r2SCAN gives ordered Sn0.375Si0.125Ge0.5 (space group Cm) (pressurized to 2 GPa) (remark: without LO-TO splitting) a highest phonon wavenumber at q = 0 (without LO–TO splitting) of 356 cm-1.

HSE06 gives Zn3PbSe2STe (space group Cm) (same cell size and shape as CdZn3Se2STe) (remark: without LO-TO splitting) a highest phonon wavenumber at q = 0 (without LO–TO splitting) of 288 cm-1.

PET-OMAD-S (machine-learned potential) predicts that ordered In0.25Al0.5Ga0.25As0.5Sb0.5 (space group Pm) ((010)-plane biaxial strain: +1.5%, cell clamped out of plane) (remark: without LO-TO splitting) has a highest phonon wavenumber at q = 0 (without LO–TO splitting) of 328 cm-1.

PBEsol predicts that 2H-zinc monoselenide ((10-10) plane strained biaxially by -1.5%) (remark: without LO-TO splitting) has a highest phonon wavenumber at q = 0 (without LO–TO splitting) of 225 cm-1. Experimentally, unstrained ZnSe (zinc blende, F-43m) has a highest zone-centre phonon of 205 cm⁻¹ (powder, 300 K, Raman scattering).

r2SCAN gives wurtzite aluminium nitride (shear strain of +0.75% between the [0001] and [1-100] directions) (remark: without LO-TO splitting) a highest phonon wavenumber at q = 0 (without LO–TO splitting) of 742 cm-1. When AlN (F-43m) is measured, the highest zone-centre phonon is 646 cm⁻¹ (film, infrared spectroscopic ellipsometry).

HSE06 gives FrGaO2 (space group I-42d) (on the lattice of FrInO2) (remark: doubtful; without LO-TO splitting) a highest phonon wavenumber at q = 0 (without LO–TO splitting) of 690 cm-1.

r2SCAN gives ordered Si0.5Sn0.5 (space group P-6m2) ((0001) plane strained biaxially by +2%) (remark: without LO-TO splitting) a highest phonon wavenumber at q = 0 (without LO–TO splitting) of 434 cm-1.

r2SCAN gives BAl2PAs2 (space group Immm) (remark: without LO-TO splitting) a highest phonon wavenumber at q = 0 (without LO–TO splitting) of 363 cm-1.

r2SCAN gives the francium potassium yttrium chloride Fr2KYCl6 (space group Fm-3m) (remark: without LO-TO splitting) a highest phonon wavenumber at q = 0 (without LO–TO splitting) of 284 cm-1.

MACE-MPA-0 (machine-learned potential) gives RhIr2Mg3 intermetallic (space group P4/mmm) (same cell size and shape as RhNi2Mg3) (remark: without LO-TO splitting) a highest phonon wavenumber at q = 0 (without LO–TO splitting) of 333 cm-1.

PBEsol predicts that ordered Mg0.25Cd0.75Te (space group I-42m) (remark: without LO-TO splitting) has a highest phonon wavenumber at q = 0 (without LO–TO splitting) of 245 cm-1.

HSE06 predicts that HfZrMoRh intermetallic (space group P4mm) (pressurized to 3 GPa) (remark: without LO-TO splitting) has a highest phonon wavenumber at q = 0 (without LO–TO splitting) of 224 cm-1.

SG4 predicts that AgRbSb2S4 (space group C2) (same cell size and shape as RbKSb2S4) (remark: doubtful: a control may not isolate what it is meant to, or may not be quite as described; without LO-TO splitting) has a highest phonon wavenumber at q = 0 (without LO–TO splitting) of 331 cm-1.

HSE06 predicts that MgScSe2 (space group R-3m) (remark: without LO-TO splitting) has a highest phonon wavenumber at q = 0 (without LO–TO splitting) of 268 cm-1.

r2SCAN predicts that Ba3PCl3 (space group Pm-3m) (remark: without LO-TO splitting) has a highest phonon wavenumber at q = 0 (without LO–TO splitting) of 170 cm-1.

HSE06 gives ZrTaZn (space group Imma) (remark: without LO-TO splitting) a highest phonon wavenumber at q = 0 (without LO–TO splitting) of 252 cm-1.

PET-MAD-S 1.6 (machine-learned potential) predicts that YRa2PO6 (space group Fm-3m) (remark: without LO-TO splitting) has a highest phonon wavenumber at q = 0 (without LO–TO splitting) of 659 cm-1.

PET-OMAD-S (machine-learned potential) gives W2N (ditungsten nitride) (space group P63/mmc) ((0001) plane strained biaxially by +1.6%) (remark: without LO-TO splitting) a highest phonon wavenumber at q = 0 (without LO–TO splitting) of 575 cm-1.

MACE-MPA-0 (machine-learned potential) gives the tantalum nickel silicide TaNi2Si2 (space group I4/mmm) (same cell size and shape as HfNi2Si2) (remark: without LO-TO splitting) a highest phonon wavenumber at q = 0 (without LO–TO splitting) of 488 cm-1.

HSE06+D3(BJ) gives Sr2H4SeS3 (space group Cm) (-3% uniaxial strain along [001], other dimensions held) (remark: without LO-TO splitting) a highest phonon wavenumber at q = 0 (without LO–TO splitting) of 2716 cm-1.

PBEsol gives the hafnium titanium nitride HfTi2N2 (space group Immm) (pressurized to 5 GPa) (remark: without LO-TO splitting) a highest phonon wavenumber at q = 0 (without LO–TO splitting) of 646 cm-1.

GAM predicts that the thallium tin telluride Tl2SnTe (space group I-42d) (remark: without LO-TO splitting) has a highest phonon wavenumber at q = 0 (without LO–TO splitting) of 125 cm-1.

PBEsol predicts that the tantalum vanadium molybdenum sulfide TaV2MoS6 (space group R3) (pressurized to 5 GPa) (remark: without LO-TO splitting) has a highest phonon wavenumber at q = 0 (without LO–TO splitting) of 477 cm-1.

r2SCAN gives Sr2AgZn intermetallic (space group Amm2) (remark: without LO-TO splitting) a highest phonon wavenumber at q = 0 (without LO–TO splitting) of 136 cm-1.